Computed values

At the r²SCAN+rVV10 level, RbAuS₃ (No. 15) shows a V/N of 26.8 Å^3/atom. According to PBE, titanite-type CaAlTaO₅ has a V/N of 13.0 Å^3/atom. As measured, CaAlTaO5 (P21/c) has a volume of 12.47 Å³/atom (170 K, diffraction).